SevenNet-l3i5 (machine-learned potential) predicts that PbCaSn2O6 (#123) has a formation energy per atom of -1.7 eV per atom.
RPBE gives WMoCo6 (P-6m2) (remark: doubtful: it includes the strain energy of another functional's geometry) a formation energy per atom of 0.0 eV per atom.
rSCAN predicts that NaScF4 (R-3m) has a formation energy per atom of -3.8 eV per atom.
DFT-PBE gives Mn5B2As (#140) a formation energy per atom of -0.3 eV per atom.
DFT-PBE predicts that ZrSiC2 (#186) has a formation energy per atom of 0.0 eV per atom.
DFT-PBEsol gives ScHf2Nb (#25) (remark: doubtful: it includes the strain energy of another functional's geometry) a formation energy per atom of 0.1 eV per atom.
DFT-PBE predicts that WMo3Te8 (Imm2) (remark: doubtful: it includes the strain energy of another functional's geometry) has a formation energy per atom of -0.2 eV per atom.
SevenNet-l3i5 (machine-learned potential) gives Sn2Zn3O5 (Imm2) a formation energy per atom of -1.3 eV per atom.
DFT-PBE gives CaGe2 (P-3m1) a formation energy per atom of -0.5 eV per atom.
DFT-r2SCAN predicts that Si4GeSn3 (Cm) has a formation energy per atom of 0.1 eV per atom.
SCAN predicts that LaZn2 (#74) (remark: doubtful: it includes the strain energy of another functional's geometry) has a formation energy per atom of -0.4 eV per atom. Measurements on LaZn2 (Imma) find a formation enthalpy of -101.1 kJ/mol (powder, 298 K, solution calorimetry in liquid tin).
PBE+D3 gives Ga2AlP3 (#8) (remark: doubtful: it includes the strain energy of another functional's geometry) a formation energy per atom of -0.5 eV per atom.
DFT-PBEsol predicts that Zr2Nb2WRe (#12) has a formation energy per atom of -0.2 eV per atom.
PBE+U gives K2B2VO6 (#166) a formation energy per atom of -2.6 eV per atom.
DFT-r2SCAN predicts that ordered Co2Ge0.5Si0.5 (#187) has a formation energy per atom of -0.1 eV per atom.
PET-MAD-S 1.6 (machine-learned potential) predicts that Zn2AsBr (#156) has a formation energy per atom of -0.5 eV per atom.
DFT-PBEsol predicts that ordered AlP0.2As0.8 (#160) has a formation energy per atom of -0.5 eV per atom.
DFT-PBE gives τ-MnAl (P4/mmm) a formation energy per atom of -0.3 eV per atom. As measured, MnAl (phase not stated) has a formation enthalpy of -0.225 eV/atom.
MS2 gives ordered Zr0.5Hf0.5O2 (#115) (remark: doubtful: it includes the strain energy of another functional's geometry) a formation energy per atom of -3.7 eV per atom.
DFT-PBEsol gives ScAlAs2 (#62) a formation energy per atom of -0.7 eV per atom.
MACE-MPA-0 (machine-learned potential) gives GaAlCO (#186) a formation energy per atom of -0.7 eV per atom.
PET-OMat-S (machine-learned potential) gives Hg2SSe (R-3m) a formation energy per atom of 0.0 eV per atom.
BLYP predicts that NaSr2Ta3O10 (#123) (remark: doubtful: it includes the strain energy of another functional's geometry) has a formation energy per atom of -3.1 eV per atom.
DFT-PBEsol predicts that K4AgAuBiSb (Cm) has a formation energy per atom of -0.4 eV per atom.
RPBE predicts that CoIr2Si6 (#164) (remark: doubtful: it includes the strain energy of another functional's geometry) has a formation energy per atom of -0.4 eV per atom.
DFT-PBEsol predicts that Cd2ZnF6 (#164) has a formation energy per atom of -2.2 eV per atom.
PET-OMAD-S (machine-learned potential) predicts that PbSnSTe (#59) has a formation energy per atom of -0.4 eV per atom.
PET-OMat-S+D3(BJ) (machine-learned potential) predicts that B4N3As (#187) has a formation energy per atom of 0.2 eV per atom.
SevenNet-0 (machine-learned potential) gives ordered CuAl0.5Ga0.5S2 (#164) a formation energy per atom of -0.5 eV per atom.
PET-OMat-S (machine-learned potential) gives Ni3Zn2Al (#123) a formation energy per atom of -0.4 eV per atom.
DFT-PBE gives SnWO5 (#31) (remark: doubtful: it includes the strain energy of another functional's geometry) a formation energy per atom of -1.7 eV per atom.
PW91 gives TaPbSe2 (#187) a formation energy per atom of -0.7 eV per atom.